DFT results

MoW3C4 (Cm) was studied in PET-OMat-S (machine-learned potential), where its enthalpy of formation equals 0.3 eV/atom.
trigonal Cd3ZnSTe3 (P3m1) was studied in HSE06, where its computed minimum vertical band gap equals 1.157 eV and its directional harmonic mean hole mass ⟨1/mh*⟩⁻¹ equals 0.281 m_0.
ScInZnSe3 (Cmcm) was studied in r2SCAN, where its enthalpy of formation equals -1.2 eV/atom.
Within PBEsol, cubic Cs3TeO4F (P-43m) (+3% biaxial strain in the (111) plane) is found to have a lowest zone-center optical phonon frequency (negative if imaginary) of 36.86 cm-1, an average ε∞ of 2.576, a n_avg (long-wavelength limit, mean over directions) of 1.605 and an extraordinary minus ordinary refractive index of 0.002.
trigonal InGaSe2 (P3m1) (at 2 GPa) was studied in r2SCAN+D3(BJ), where its lowest zone-center optical phonon frequency (negative if imaginary) equals 25.41 cm-1.
BaPb2F6 (Immm) (at 5 GPa) was studied in r2SCAN, where its V/N equals 17 Å3/atom.
As measured, unstrained CsBrF6 (R-3) has a volume of 17.48 Å³/atom (diffraction). Within SG4, rhombohedral cesium hexafluorobromate(V) (CsBrF6) (R-3m) (+2.25% biaxial strain in the (11-20) plane) is found to have a V/N of 21 Å3/atom.
Experiment gives unstrained GeO2 (P42/mnm) a volume of 9.21 Å³/atom (diffraction). Within r2SCAN, argutite (germanium oxide) (+2% uniaxial strain along [110]) is found to have a V/N of 9 Å3/atom.
Within HSE06, cubic LiVCoAl (F-43m) (+1.2% biaxial strain in the (001) plane) is found to have a lowest zone-center optical phonon frequency (negative if imaginary) of 216.4 cm-1.
HfZr2Au (P4/mmm) was studied in r2SCAN+SOC, where its V/N equals 21 Å3/atom.
orthorhombic HfAl5 (Cmmm) (+1% uniaxial strain along [001]) was studied in TPSS, where its V/N equals 17 Å3/atom.
Within PBEsol, rhombohedral Ga4AlP5 (R3m) is found to have an enthalpy of formation of -0.4 eV/atom.